r2SCAN + SOC run on Rh-Pt compound RhPt5 in C2/m, No. 12 finished: magnetic anisotropy constant K = 3.40 MJ/m³, magnetic anisotropy energy (MAE) = 1.9 meV per magnetic atom, magnetic anisotropy field HK = 22 T, magnetic hardness parameter κ = 5.21, theoretical maximum energy product = 31 kJ/m³
r2SCAN + SOC run on Fe-Sn compound Fe3Sn in Pmmn, No. 59 finished: magnetic anisotropy constant K = 0.31 MJ/m³, magnetic anisotropy energy (MAE) = 0.037 meV per magnetic atom, magnetic anisotropy field HK = 0.48 T, magnetic hardness parameter κ = 0.38, theoretical maximum energy product = 446 kJ/m³ [lab value: Fe3Sn (P63/mmc): magnetic anisotropy constant = -1.23 MJ/m³ (at 2 K, by magnetometry, on a single crystal)]
r2SCAN + SOC run on lanthanum manganese aluminum sulfide (La3MnAlS7) in P63, No. 173 finished: magnetic anisotropy constant K = -0.078 MJ/m³, magnetic anisotropy energy (MAE) = -0.13 meV per magnetic atom
r2SCAN + SOC run on Co-Ni-Cu compound CoNi8Cu2 in C2/m, No. 12 finished: magnetic anisotropy constant K = 0.36 MJ/m³, magnetic anisotropy energy (MAE) = 0.029 meV per magnetic atom, magnetic anisotropy field HK = 1.2 T, magnetic hardness parameter κ = 0.92, theoretical maximum energy product = 106 kJ/m³
r2SCAN + SOC run on Y-Co-Ni compound YCoNi2 in R-3m, No. 166 finished: magnetic anisotropy constant K = 0.20 MJ/m³, magnetic anisotropy energy (MAE) = 0.072 meV per magnetic atom
r2SCAN + SOC run on Co2ZnB in C2/m finished: magnetic anisotropy constant K = 0.0003 MJ/m³, magnetic anisotropy energy (MAE) = 0.00 meV per magnetic atom
r2SCAN + SOC run on Sc-Co-Au compound Sc4Co2Au in R-3m, No. 166 finished: magnetic anisotropy constant K = 1.63 MJ/m³, magnetic anisotropy energy (MAE) = 0.65 meV per magnetic atom
r2SCAN + SOC run on niobium chromium boride (NbCr2B4) in Immm, No. 71 finished: magnetic anisotropy constant K = 0.0046 MJ/m³, magnetic anisotropy energy (MAE) = 0.0009 meV per magnetic atom
r2SCAN + SOC run on Fe-Co-Ni compound FeCo2Ni in I-4m2, No. 119 finished: magnetic anisotropy constant K = 0.74 MJ/m³, magnetic anisotropy energy (MAE) = 0.051 meV per magnetic atom, magnetic anisotropy field HK = 1.0 T, magnetic hardness parameter κ = 0.52, theoretical maximum energy product = 687 kJ/m³
r2SCAN + SOC run on Mn-Fe-Co compound Mn14FeCo in P4/mmm, No. 123 finished: magnetic anisotropy constant K = -0.85 MJ/m³, magnetic anisotropy energy (MAE) = -0.073 meV per magnetic atom
r2SCAN + SOC run on Y-Mn-Pt compound YMnPt6 in P4/mmm, No. 123 finished: magnetic anisotropy constant K = 0.79 MJ/m³, magnetic anisotropy energy (MAE) = 0.64 meV per magnetic atom, magnetic anisotropy field HK = 4.6 T, magnetic hardness parameter κ = 2.33, theoretical maximum energy product = 37 kJ/m³
r2SCAN + SOC run on barium titanium telluride (BaTi4Te8) in R-3m, No. 166 finished: magnetic anisotropy constant K = -1.95 MJ/m³, magnetic anisotropy energy (MAE) = -1.3 meV per magnetic atom
r2SCAN + SOC run on V5Al in Cmmm finished: magnetic anisotropy constant K = 0.021 MJ/m³, magnetic anisotropy energy (MAE) = 0.0036 meV per magnetic atom
r2SCAN + SOC run on iron ruthenium phosphide (FeRu6P4) in P-6m2, No. 187 finished: magnetic anisotropy constant K = -0.60 MJ/m³, magnetic anisotropy energy (MAE) = -0.55 meV per magnetic atom
r2SCAN + SOC run on Sc-Fe-Cu compound Sc5Fe2Cu in I4/mcm, No. 140 finished: magnetic anisotropy constant K = 0.020 MJ/m³, magnetic anisotropy energy (MAE) = 0.0099 meV per magnetic atom
r2SCAN + SOC run on Ni-Zn compound Ni4Zn in I4/m, No. 87 finished: magnetic anisotropy constant K = -0.14 MJ/m³, magnetic anisotropy energy (MAE) = -0.012 meV per magnetic atom
r2SCAN + SOC run on zirconium cobalt nitride (Zr2CoN) in Cmcm, No. 63 finished: magnetic anisotropy constant K = 0.014 MJ/m³, magnetic anisotropy energy (MAE) = 0.0049 meV per magnetic atom
r2SCAN + SOC run on Zr2FeIr in P4/mmm finished: magnetic anisotropy constant K = 0.19 MJ/m³, magnetic anisotropy energy (MAE) = 0.082 meV per magnetic atom
r2SCAN + SOC run on Fe-Pd-Pt compound FePd6Pt5 in Immm, No. 71 finished: magnetic anisotropy constant K = 0.27 MJ/m³, magnetic anisotropy energy (MAE) = 0.30 meV per magnetic atom
r2SCAN + SOC run on Fe-Ni compound Fe3Ni4 in I4/mmm, No. 139 finished: magnetic anisotropy constant K = 1.19 MJ/m³, magnetic anisotropy energy (MAE) = 0.083 meV per magnetic atom, magnetic anisotropy field HK = 1.8 T, magnetic hardness parameter κ = 0.72, theoretical maximum energy product = 577 kJ/m³
r2SCAN + SOC run on Sc4MnRu5 in P4/mmm finished: magnetic anisotropy constant K = 0.30 MJ/m³, magnetic anisotropy energy (MAE) = 0.30 meV per magnetic atom
r2SCAN + SOC run on Ti-Nb-Co compound Ti5NbCo6 in Immm, No. 71 finished: magnetic anisotropy constant K = 0.052 MJ/m³, magnetic anisotropy energy (MAE) = 0.0088 meV per magnetic atom, magnetic anisotropy field HK = 0.28 T
r2SCAN + SOC run on Ti-Mn-Rh compound Ti6MnRh5 in Cmmm, No. 65 finished: magnetic anisotropy constant K = 0.0008 MJ/m³, magnetic anisotropy energy (MAE) = 0.0009 meV per magnetic atom
r2SCAN + SOC run on manganese nickel germanide (MnNi5Ge) in P4/mmm, No. 123 finished: magnetic anisotropy constant K = -0.27 MJ/m³, magnetic anisotropy energy (MAE) = -0.070 meV per magnetic atom